{"formula": "rutile TiO2 (001) surface", "sg": "P42/mnm, no. 136", "case": "d_slab = 7.4 Å", "xc": "PW91", "calculated band gap Eg [eV]": 1.47, "observed": "bulk TiO2 (rutile, P42/mnm): band gap 3.0 eV"}
{"formula": "KF", "case": "(110) slab, thickness of about 11 Å, with substitution of the outermost K by Ag", "xc": "DFT-HSE06", "EA [eV]": 3.70}
{"formula": "NaLiTaNbO6", "sg": "R3, no. 146", "xc": "DFT (LDA)", "remark": "doubtful", "hole conductivity effective mass (directional harmonic mean) [m₀]": 2.190}
{"formula": "As4P3Br3", "case": "neutral P vacancy (V_P) (site 2 of 3) in a sheet, 30-site supercell", "xc": "DFT (LDA)", "remark": "doubtful", "EA [eV]": 5.09}
{"formula": "RbKTc2O8", "sg": "I-4, no. 82", "xc": "revPBE", "remark": "doubtful", "hole conductivity effective mass (directional harmonic mean) [m₀]": 8.146}
{"formula": "Ba4Ti2PtO10", "sg": "Cmce, no. 64", "case": "neutral Li interstitial defect (Li_i), 34-site supercell", "xc": "DFT-PBE", "maximum change in position of a host atom [angstrom]": 0.551}
{"formula": "K3TaSb2O9", "sg": "Cmmm", "xc": "DFT-PBEsol", "E_f [eV atom⁻¹]": -1.97}
{"formula": "Sr2AlIn3S8", "sg": "Pm, no. 6", "xc": "WC", "effective mass of electrons [m₀]": 0.29}
{"formula": "NbMoS2Se2", "sg": "P-6m2, no. 187", "case": "As incorporated on the Se sublattice (As_Se), substitution level 1/8", "xc": "r2SCAN+SOC", "remark": "doubtful: it includes the strain energy of another functional's geometry", "ΔE_sub [eV]": 1.75}
{"formula": "Sn2Si3Ge11", "sg": "Pm, no. 6", "xc": "DFT-r2SCAN", "crystal density [g cm⁻³]": 4.915, "mean nearest-neighbor separation [angstrom]": 2.452, "lattice parameter a [angstrom]": 7.029, "b [angstrom]": 4.048, "length of lattice vector c [angstrom]": 13.31, "conventional-cell β [°]": 90.03}
{"formula": "hexagonal close-packed Ag", "xc": "revPBE", "average DOS within approximately ±0.2 eV of the Fermi level [states/eV per atom]": 0.280, "average Fermi velocity [10⁵ m/s]": 13.38}
{"formula": "YScInN3", "sg": "I4mm, no. 107", "xc": "DFT-HSE06", "calculated band gap Eg [eV]": 1.75}
{"formula": "Sc2TiSiO7 (010) surface", "sg": "Cm, no. 8", "case": "d_slab = 4.3 Å", "xc": "DFT-PBEsol", "EA [eV]": 2.08}
{"formula": "AuCuSb2", "case": "(10-10) slab, thickness of about 11 Å, with substitution of the outermost Sb by In", "xc": "DFT-PBE", "E_vac − EF [eV]": 4.01}
{"formula": "HfTe2", "sg": "P-3m1, no. 164", "case": "neutral Te vacancy (V_Te), 27-site supercell", "xc": "DFT-r2SCAN", "average DOS within approximately ±0.4 eV of the Fermi level [states/eV per atom]": 0.330}
{"formula": "polar orthorhombic HfO2 (100) surface", "sg": "Pca21, no. 29", "case": "d_slab = 5.3 Å", "xc": "rev-vdW-DF2", "remark": "doubtful: it includes the strain energy of another functional's geometry", "specific surface energy [J m-2]": 1.53}
{"formula": "NbMoN2 (11-20) surface", "sg": "P63/mmc, no. 194", "case": "d_slab = 5.8 Å", "xc": "DFT-PBE", "E_vac − EF [eV]": 3.84}
{"formula": "HfTi2N3 (10-10) surface", "sg": "P-3m1, no. 164", "case": "d_slab = 10.6 Å", "xc": "DFT-PBEsol", "specific surface energy [J m-2]": 2.89}
{"formula": "Fe3Ni2", "case": "(001) slab, t_film ≈ 13 Å, surface ∥ parent {100}_tet, Pd replacing the outermost Ni", "xc": "r2SCAN+rVV10", "calculated band gap Eg [eV]": 0.00}
{"formula": "CoNiCu", "sg": "I4mm, no. 107", "xc": "MACE-MPA-0 (machine-learned potential)", "GH [GPa]": 78.41, "E_VRH [GPa]": 204.1, "elastic constant C11 [GPa]": 300.9, "elastic constant C12 [GPa]": 76.20, "elastic constant C13 [GPa]": 135.8, "elastic constant C33 [GPa]": 246.2}
{"formula": "Li5Al4 (10-10) surface", "sg": "P-3m1, no. 164", "case": "d_slab = 7.7 Å", "xc": "DFT-PBE", "average DOS within approximately ±0.2 eV of the Fermi level [states/eV per atom]": 0.344}
{"formula": "PtCuAl4 (100) surface", "sg": "I422, no. 97", "case": "d_slab = 9.2 Å", "xc": "DFT-PBE", "calculated band gap Eg [eV]": 0.00}
{"formula": "orthorhombic SrF2", "xc": "HSE06@PBE", "calculated band gap Eg [eV]": 9.50}
{"formula": "Ga5P3As2 (11-20) surface", "sg": "R3m, no. 160", "case": "d_slab = 4.0 Å", "xc": "PBE0", "EA [eV]": 3.10}
{"formula": "Pt2SeTe3 (010) surface", "sg": "Cm, no. 8", "case": "d_slab = 6.0 Å", "xc": "MACE-MPA-0 (machine-learned potential)", "specific surface energy [J m-2]": 0.63}
{"formula": "MgPbO2 (100) surface", "sg": "P4/nmm, no. 129", "case": "d_slab = 9.6 Å", "xc": "DFT-r2SCAN", "VBM depth below vacuum [eV]": 5.14}
{"formula": "Pb3STe2", "sg": "I4/mmm, no. 139", "case": "neutral Pb vacancy (V_Pb) (next to 4 S and 2 Te), vs. pure elements, 30 atoms/cell", "xc": "DFT-PBE", "remark": "doubtful: it includes the strain energy of another functional's geometry", "defect formation enthalpy ΔHf [eV]": 1.28}
{"formula": "In3GaPSb3", "sg": "Pmm2, no. 25", "case": "neutral Sb vacancy (V_Sb) (site 1 of 3), 32-site supercell", "xc": "DFT-r2SCAN", "total spin magnetic moment of the cell [Bohr magnetons]": 0.926, "maximum local spin moment [Bohr magnetons]": 0.093}
{"formula": "wurtzite ZnSe (10-10) surface", "case": "d_slab = 13.8 Å", "xc": "DFT-PBEsol", "VBM depth below vacuum [eV]": 5.65, "observed": "ZnSe (F-43m): ionisation energy 6.7 eV (approximate value)"}
{"formula": "1T-HfSe2", "case": "two-dimensional structure, 4 ML", "xc": "GLLB-SC", "calculated lowest direct bandgap [eV]": 2.094, "observed": "bulk HfSe2 (1T, P-3m1): smallest direct gap 2.02 eV (reflectivity)"}
{"formula": "InAlBN3", "sg": "Cm", "xc": "DFT-r2SCAN", "calculated largest energy gap near the Fermi level [eV]": 1.153, "calculated E_LUMO − E_HOMO [eV]": 1.153}
{"formula": "MnNiTi2O6", "sg": "R3, no. 146", "case": "Au incorporated on the Ni sublattice (Au_Ni), substitution level 1/4", "xc": "DFT-PBE", "remark": "doubtful", "calculated largest energy gap near the Fermi level [eV]": 0.502}